compound  space group  system  theory  remark  result  measured
B2AsP  P3m1  (3,3) superlattice  PBEsol  -  mean lattice thermal conductivity at 300 K 310.4 W/(m K); lattice thermal conductivity across the c axis at 300 K 416.9 W/(m K); lattice thermal conductivity along the c axis at 300 K 97.37 W/(m K); mean lattice thermal conductivity at 300 K with a single isotope of each element 334.7 W/(m K)  -
AlSiCN  P3m1  biaxial ε∥ = -1.5%, (11-20) plane  PET-OMAD-S+D3(BJ) (machine-learned potential)  -  mean lattice thermal conductivity at 300 K 329.9 W/(m K); lattice thermal conductivity across the c axis at 300 K 368.4 W/(m K); lattice thermal conductivity along the c axis at 300 K 253.0 W/(m K); mean lattice thermal conductivity at 300 K with a single isotope of each element 342.6 W/(m K)  -
In2GaAlAs4  I-42m  -  PET-MAD-S 1.6 (machine-learned potential)  -  mean lattice thermal conductivity at 300 K 19.06 W/(m K); lattice thermal conductivity across the c axis at 300 K 20.28 W/(m K); lattice thermal conductivity along the c axis at 300 K 16.62 W/(m K); mean lattice thermal conductivity at 300 K with a single isotope of each element 19.13 W/(m K)  -
Sc2In2AlN5  R-3m  P = 3 GPa  PET-OMat-S+D3(BJ) (machine-learned potential)  -  mean lattice thermal conductivity at 300 K 10.12 W/(m K); lattice thermal conductivity across the c axis at 300 K 10.93 W/(m K); lattice thermal conductivity along the c axis at 300 K 8.491 W/(m K); mean lattice thermal conductivity at 300 K with a single isotope of each element 10.12 W/(m K)  -
CaAgP  P6_3/mmc  -  PET-OMAD-S (machine-learned potential)  -  mean lattice thermal conductivity at 300 K 2.476 W/(m K); lattice thermal conductivity across the c axis at 300 K 2.738 W/(m K); lattice thermal conductivity along the c axis at 300 K 1.952 W/(m K); mean lattice thermal conductivity at 300 K with a single isotope of each element 2.486 W/(m K)  -
Ag2CdGeS4  I-4  -  r2SCAN  doubtful  mean lattice thermal conductivity at 300 K 0.649 W/(m K); lattice thermal conductivity across the c axis at 300 K 0.670 W/(m K); lattice thermal conductivity along the c axis at 300 K 0.608 W/(m K); mean lattice thermal conductivity at 300 K with a single isotope of each element 0.651 W/(m K)  -
KZnSb  P63/mmc  -  PET-MAD-S 1.6 (machine-learned potential)  -  mean lattice thermal conductivity at 300 K 3.667 W/(m K); lattice thermal conductivity across the c axis at 300 K 4.905 W/(m K); lattice thermal conductivity along the c axis at 300 K 1.190 W/(m K); mean lattice thermal conductivity at 300 K with a single isotope of each element 3.760 W/(m K)  -
GaAl2P3  P3m1  -  PET-MAD-S 1.6 (machine-learned potential)  -  mean lattice thermal conductivity at 300 K 50.79 W/(m K); lattice thermal conductivity across the c axis at 300 K 57.82 W/(m K); lattice thermal conductivity along the c axis at 300 K 36.73 W/(m K); mean lattice thermal conductivity at 300 K with a single isotope of each element 51.95 W/(m K)  -
TiSi3C4  P-4m2  P = 16 GPa  PET-OMat-S (machine-learned potential)  -  mean lattice thermal conductivity at 300 K 111.5 W/(m K); lattice thermal conductivity across the c axis at 300 K 144.7 W/(m K); lattice thermal conductivity along the c axis at 300 K 45.14 W/(m K); mean lattice thermal conductivity at 300 K with a single isotope of each element 124.9 W/(m K)  -
Ga2Al3N5  R3m  P = 4 GPa  PET-OMAD-S (machine-learned potential)  -  mean lattice thermal conductivity at 300 K 126.8 W/(m K); lattice thermal conductivity across the c axis at 300 K 155.2 W/(m K); mean lattice thermal conductivity at 300 K with a single isotope of each element 135.4 W/(m K)  -
MgHg2Zn2Te5  R3m  -  PBEsol  doubtful  mean lattice thermal conductivity at 300 K 1.802 W/(m K); lattice thermal conductivity along the c axis at 300 K 0.975 W/(m K); mean lattice thermal conductivity at 300 K with a single isotope of each element 1.820 W/(m K)  -
smithsonite (ZnCO3)  -  -  PET-MAD-S 1.6 (machine-learned potential)  -  mean lattice thermal conductivity at 300 K 4.678 W/(m K); lattice thermal conductivity across the c axis at 300 K 4.518 W/(m K); lattice thermal conductivity along the c axis at 300 K 5.000 W/(m K); mean lattice thermal conductivity at 300 K with a single isotope of each element 4.749 W/(m K)  thermal conductivity 3.31 W/(m K) (polycrystal, 99% dense, 308 K, measured on a machined disk), thermal conductivity 2.56 W/(m K) (smithsonite, 298 K), thermal conductivity 3.47 W/(m K) (polycrystal, 308 K, Birch-type apparatus on machined disks)
CdZnSSe  R3m  -  r2SCAN  -  mean lattice thermal conductivity at 300 K 10.24 W/(m K); lattice thermal conductivity across the c axis at 300 K 10.68 W/(m K); lattice thermal conductivity along the c axis at 300 K 9.354 W/(m K); mean lattice thermal conductivity at 300 K with a single isotope of each element 10.67 W/(m K)  -
zincblende BeS  F-43m  uniaxially strained by +1% along [110]  PET-OMat-S+D3(BJ) (machine-learned potential)  -  mean lattice thermal conductivity at 300 K 210.8 W/(m K); mean lattice thermal conductivity at 300 K with a single isotope of each element 233.1 W/(m K)  -
TiSiC2  P-4m2  uniaxially strained by +1.6% along [100]  PET-OMAD-S (machine-learned potential)  -  mean lattice thermal conductivity at 300 K 90.10 W/(m K); lattice thermal conductivity across the c axis at 300 K 105.2 W/(m K); lattice thermal conductivity along the c axis at 300 K 59.96 W/(m K); mean lattice thermal conductivity at 300 K with a single isotope of each element 98.74 W/(m K)  -
InGa5PAs5  Pmm2  -  PET-OMat-S (machine-learned potential)  -  mean lattice thermal conductivity at 300 K 14.56 W/(m K); mean lattice thermal conductivity at 300 K with a single isotope of each element 14.71 W/(m K)  -
BaS3  P-421m  -  PET-OMat-S (machine-learned potential)  -  mean lattice thermal conductivity at 300 K 1.019 W/(m K); lattice thermal conductivity across the c axis at 300 K 0.982 W/(m K); lattice thermal conductivity along the c axis at 300 K 1.091 W/(m K); mean lattice thermal conductivity at 300 K with a single isotope of each element 1.020 W/(m K)  -
Ca2SF2  P-3m1  -  PET-MAD-S 1.6+D3(BJ) (machine-learned potential)  -  mean lattice thermal conductivity at 300 K 8.534 W/(m K); lattice thermal conductivity across the c axis at 300 K 7.951 W/(m K); lattice thermal conductivity along the c axis at 300 K 9.699 W/(m K); mean lattice thermal conductivity at 300 K with a single isotope of each element 8.642 W/(m K)  -
InGaP2  P3m1  P = 1.5 GPa  PET-OMat-S+D3(BJ) (machine-learned potential)  -  mean lattice thermal conductivity at 300 K 36.96 W/(m K); lattice thermal conductivity across the c axis at 300 K 38.95 W/(m K); lattice thermal conductivity along the c axis at 300 K 32.98 W/(m K); mean lattice thermal conductivity at 300 K with a single isotope of each element 38.08 W/(m K)  -
InAl2N3  I-4m2  uniaxially strained by +1.5% along [110]  PET-MAD-S 1.6 (machine-learned potential)  -  mean lattice thermal conductivity at 300 K 93.30 W/(m K); lattice thermal conductivity across the c axis at 300 K 113.5 W/(m K); mean lattice thermal conductivity at 300 K with a single isotope of each element 93.91 W/(m K)  -
AlB2N3  P6_3mc  biaxial ε∥ = -1.5%, (0001) plane  PET-OMat-S (machine-learned potential)  -  mean lattice thermal conductivity at 300 K 118.5 W/(m K); lattice thermal conductivity across the c axis at 300 K 135.0 W/(m K); lattice thermal conductivity along the c axis at 300 K 85.36 W/(m K); mean lattice thermal conductivity at 300 K with a single isotope of each element 126.7 W/(m K)  -
ScGaAl2N4  Cmmm  biaxial ε∥ = -1%, (100) plane  r2SCAN  -  mean lattice thermal conductivity at 300 K 17.05 W/(m K); mean lattice thermal conductivity at 300 K with a single isotope of each element 17.15 W/(m K)  -
3C-SiC  -  biaxial ε∥ = +0.5%, (110) plane  PET-MAD-S 1.6 (machine-learned potential)  -  mean lattice thermal conductivity at 300 K 447.0 W/(m K); mean lattice thermal conductivity at 300 K with a single isotope of each element 508.0 W/(m K)  unstrained SiC (β, F-43m): thermal conductivity 4.9 W/(cm K)
Al3NAs2  I-4m2  P = 8 GPa  PET-OMat-S+D3(BJ) (machine-learned potential)  -  mean lattice thermal conductivity at 300 K 19.72 W/(m K); lattice thermal conductivity across the c axis at 300 K 24.41 W/(m K); mean lattice thermal conductivity at 300 K with a single isotope of each element 19.72 W/(m K)  -
Mg2STe  I-42d  -  PET-OMat-S (machine-learned potential)  -  mean lattice thermal conductivity at 300 K 7.625 W/(m K); lattice thermal conductivity across the c axis at 300 K 7.794 W/(m K); lattice thermal conductivity along the c axis at 300 K 7.288 W/(m K); mean lattice thermal conductivity at 300 K with a single isotope of each element 7.887 W/(m K)  -
zincblende SnC  -  -  PET-OMAD-S (machine-learned potential)  -  mean lattice thermal conductivity at 300 K 143.9 W/(m K); mean lattice thermal conductivity at 300 K with a single isotope of each element 255.2 W/(m K)  -
GaAl2As3  Imm2  P = 4 GPa  PET-OMat-S (machine-learned potential)  -  mean lattice thermal conductivity at 300 K 42.59 W/(m K); mean lattice thermal conductivity at 300 K with a single isotope of each element 43.03 W/(m K)  -
B3N2P  I-4m2  P = 5 GPa  PET-OMat-S (machine-learned potential)  -  mean lattice thermal conductivity at 300 K 184.7 W/(m K); lattice thermal conductivity across the c axis at 300 K 214.9 W/(m K); mean lattice thermal conductivity at 300 K with a single isotope of each element 203.9 W/(m K)  -
PbSb2O6-type SrSb2O6  -  -  PBEsol  -  mean lattice thermal conductivity at 300 K 8.746 W/(m K); lattice thermal conductivity across the c axis at 300 K 10.98 W/(m K); lattice thermal conductivity along the c axis at 300 K 4.270 W/(m K); mean lattice thermal conductivity at 300 K with a single isotope of each element 8.793 W/(m K)  -
ZnTe  F-43m  biaxial ε∥ = -0.5%, (001) plane  r2SCAN  -  mean lattice thermal conductivity at 300 K 20.55 W/(m K); lattice thermal conductivity across the c axis at 300 K 20.50 W/(m K); lattice thermal conductivity along the c axis at 300 K 20.64 W/(m K); mean lattice thermal conductivity at 300 K with a single isotope of each element 21.49 W/(m K)  unstrained ZnTe (F-43m): thermal conductivity 18 W/(m K) (300 K), thermal conductivity 0.18 W/(cm K), or 18 W/(m K) (300 K, lattice part)
MgPb2Se3  P-3m1  biaxial ε∥ = -1.2%, (0001) plane  PET-OMat-S (machine-learned potential)  -  mean lattice thermal conductivity at 300 K 0.943 W/(m K); lattice thermal conductivity across the c axis at 300 K 0.905 W/(m K); lattice thermal conductivity along the c axis at 300 K 1.020 W/(m K); mean lattice thermal conductivity at 300 K with a single isotope of each element 0.946 W/(m K)  -
HfZrO4  I-4m2  biaxial ε∥ = +0.75%, (001) plane  PET-MAD-S 1.6 (machine-learned potential)  -  mean lattice thermal conductivity at 300 K 11.94 W/(m K); lattice thermal conductivity across the c axis at 300 K 14.91 W/(m K); lattice thermal conductivity along the c axis at 300 K 5.990 W/(m K); mean lattice thermal conductivity at 300 K with a single isotope of each element 12.01 W/(m K)  -